DyAgGe (P-62m): theory against experiment

Volume. Calculations give 20.47 Å³/atom with r²SCAN. Experiment gives 20.48 Å³/atom (diffraction).